Calculated properties

ThMn2Se4 (I422, #97) was studied in r²SCAN, averaged at 300 K, where its mean hole mass equals 0.68 mₑ.
Sc2Ba3O5Te (P4/mmm, #123) was studied in r²SCAN, averaged at 300 K, where its mean hole mass equals 0.788 mₑ.
Within r²SCAN, averaged at 300 K, AcSbO4 (I4_1/a, #88) is found to have a mean hole mass of 7.12 mₑ.
Within r²SCAN, averaged at 300 K, Sr2ThMn2As4 (R-3m) is found to have a mean hole mass of 0.64 mₑ.
Within r²SCAN+rVV10, averaged at 300 K, In2Te3 (Cc, #9) is found to have a mean hole mass of 0.46 mₑ. Experimentally, In2Te3 (F-43m) has a hole mass of 1.23 m_e (300 K).
Within r²SCAN+D4, averaged at 300 K, WS2 (P-6m2, #187) is found to have a mean hole mass of 0.89 mₑ. As measured, WS2 (single layer, P63/mmc) has a hole mass of 0.4 m_e (monolayer, film, 110 K, ARPES).
Within r²SCAN, averaged at 300 K, GaZn4PS4 (I-4, #82) is found to have a mean hole mass of 0.92 mₑ.
SrPb2S3 (P-3m1) was studied in r²SCAN, averaged at 300 K, where its mean hole mass equals 0.35 mₑ.
Within r²SCAN, averaged at 300 K, CaSnN2 (Pna21) is found to have a mean hole mass of 1.76 mₑ.
GaSe (R3m, #160) was studied in a calculation of effective masses (r²SCAN on HSE06's structure, without spin-orbit coupling), where its mean hole mass equals 0.86 mₑ, its density-of-states mass of the electrons equals 0.20 mₑ, its electron mass in the lightest direction equals 0.16 mₑ, its electron mass in the heaviest direction equals 0.35 mₑ, its electrons' distance to the next band at their edge equals 1.20 eV and its density-of-states mass of the holes equals 2.76 mₑ. In experiments on GaSe (phase not stated), the hole mass is 0.5 m_e (density-of-states, approximate value, p-type, Hall constant) and the electron mass is 1.6 m_e (along c).
Within a calculation of effective masses (r²SCAN on HSE06's structure, without spin-orbit coupling), CuAgS (Cmcm, #63) is found to have a mean hole mass of 0.55 mₑ, a density-of-states mass of the electrons of 1.35 mₑ, an electron mass in the lightest direction of 0.50 mₑ, an electron mass in the heaviest direction of 0.71 mₑ, an electrons' distance to the next band at their edge of 1.11 eV and a density-of-states mass of the holes of 0.75 mₑ.
Within r²SCAN, averaged at 300 K, Cd2PtTe2Br4 (P-3m1) is found to have a mean hole mass of 1.10 mₑ.